First-principles data

SnPbSSe (space group Pmm2, #25)
functional: PBE
lowest zone-center optical phonon frequency (negative if imaginary): 27.35 cm^-1

Al4Te2SeS (space group P3m1), -3% biaxial strain in the (0001) plane
functional: CHGNet 0.3.0+D3(BJ) (machine-learned potential)
remark: without LO-TO splitting
highest-frequency Γ mode without LO–TO splitting: 422 cm^-1

TiSn3Te8 (space group P-3m1)
functional: r2SCAN+rVV10
remark: doubtful: it includes the strain energy of another functional's geometry
formation energy from the elements: -0.3 eV per atom

In3AlAs4 (space group Cm), -1% uniaxial strain along [100]
functional: PBE
d$_{max}$ from In to its first coordination shell: 2.698 Å
strain averaged over the two transverse directions: 0.220 %

HgZnI$_4$ (space group P$\bar{4}$m2, #115), ε$_{biax}$ = -1.2% in the (001) plane
functional: PET-OMat-S+D3(BJ) (machine-learned potential)
remark: without LO-TO splitting
highest-frequency Γ mode without LO–TO splitting: 201 cm^-1

Co3Ni (space group Pm-3m)
functional: r2SCAN
remark: doubtful: it includes the strain energy of another functional's geometry
energy relative to the P2/m phase: -9.91 meV atom⁻¹

SnMg$_2$GeO$_6$ (space group R3, #146), +0.75% shear deformation between [0001] and [11$\bar{2}$0]
functional: PBE
⟨d$_{NN}$⟩: 1.976 Å
shortest bond length from O to its first coordination sphere: 1.897 Å
d$_{max}$ from O to its first coordination shell: 2.266 Å

NiAs-type MoN, uniaxial strain ε = -3% along [1$\bar{1}$00]
functional: PBE
volume: 10 Å3/atom
experiment: unstrained MoN (P63mc): volume 10.01 Å³/atom (diffraction)

In$_4$S$_5$Se (space group C2, #5), ε$_{biax}$ = +1.6% in the (010) plane
functional: SevenNet-0+D3(BJ) (machine-learned potential)
strain energy: 2.602 meV atom⁻¹
⟨σ$_∥$⟩ (tension positive): 1.109 GPa

RhNb (space group Pmma, #51), uniaxial strain ε = +1% along [010]
functional: r2SCAN
d$_{max}$ from Nb to its first coordination shell: 2.999 Å
strain averaged over the two transverse directions: -0.295 %

Cr$_2$MnO$_4$ (space group I4$_1$/amd, #141)
functional: PBE+U
lattice parameter a: 6.091 Å
length of lattice vector c: 8.546 Å

NiPd (space group P-3m1)
functional: PBE
remark: doubtful: it includes the strain energy of another functional's geometry
formation energy from the elements: 0.1 eV per atom